Computed values

## ZrMn$_2$ Laves phase
RPBE results
remark: doubtful
formation enthalpy: -0.17 eV/atom
experimental value: formation enthalpy = -74.1 kJ/mol (powder, high-temperature direct synthesis calorimetry)

## MnBi$_2$Te$_4$ (R$\bar{3}$m, No. 166)
optB88-vdW results
atomic volume: 32.9 Å³/atom
experimental value: volume = 31.69 Å³/atom (diffraction)

## WMo$_6$CrN$_8$ (Pm, No. 6), +1% biaxial strain in the (001) plane
DFT-r2SCAN results
electronic DOS in a window of about ±0.4 eV centered on the Fermi energy: 0.444 states/eV per atom

## orthorhombic zinc germanium dinitride, -2.4% biaxial strain in the (001) plane
DFT-PBE results
atomic volume: 11.3 Å³/atom
experimental value: unstrained ZnGeN2 (Pna21): volume = 11.40 Å³/atom (diffraction)

## SrAu2O4 (I41/a)
MACE-MPA-0 (machine-learned potential) results
atomic volume: 14.7 Å³/atom
experimental value: volume = 13.88 Å³/atom (diffraction)

## NiAs-type titanium monoarsenide, +1.6% biaxial strain in the (0001) plane, other dimensions held
DFT-r2SCAN results
remark: without LO-TO splitting
top zone-centre optical mode: 255 1/cm

## PbSiAs$_2$ (P3m1, No. 156)
PBE+D3(BJ) results
atomic volume: 28.3 Å³/atom

## Si$_2$CGe (Pm, No. 6), -2.25% biaxial strain in the (001) plane
DFT-PBEsol results
lattice constant a: 6.072 Å
length of lattice vector b: 3.326 Å
lattice parameter c: 8.544 Å
mass density: 4.065 g cm⁻³
mean nearest-neighbour (NN) spacing: 2.011 Å
shortest bond length from C to its first coordination sphere: 1.879 Å

## NiSb2 (Pnnm)
DFT (LDA) results
electronic DOS in a window of about ±0.2 eV centered on the Fermi energy: 0.408 states/eV per atom

## CsCl-type IrZr
MACE-MPA-0 (machine-learned potential) results
formation enthalpy: -0.76 eV/atom

## Na (Im-3m)
DFT-PBEsol results
remark: doubtful
lattice constant a: 4.171 Å
mean nearest-neighbour (NN) spacing: 3.612 Å
closest interatomic contact involving sodium: 3.612 Å
experimental value: a = 4.291 Å (cI2)

## ZrS$_2$ (zirconium disulphide), 2D form, +0.75% uniaxial strain along a shortest lattice vector
GFN1-xTB (tight binding) results
remark: without LO-TO splitting
top zone-centre optical mode: 281 1/cm

## ordered SrHf$_{0.5}$Ti$_{0.5}$O$_3$ (I4/m, No. 87), -0.5% biaxial strain in the (001) plane
DFT-PBEsol results
strain component in the direction normal to (001): 0.312 %

## CsY2CAs (P4mm)
PET-MAD-S 1.6 (machine-learned potential) results
lowest optical-branch frequency at the BZ center (negative for an imaginary mode): 46.85 1/cm

## InAg$_3$O$_2$ (Cmce, No. 64), -1% biaxial strain in the (100) plane
DFT-PBEsol results
electronic DOS in a window of about ±0.4 eV centered on the Fermi energy: 0.115 states/eV per atom

## In$_3$BP$_4$ (R3m, No. 160)
DFT-PBEsol results
remark: doubtful
electronic DOS in a window of about ±0.2 eV centered on the Fermi energy: 0.029 states/eV per atom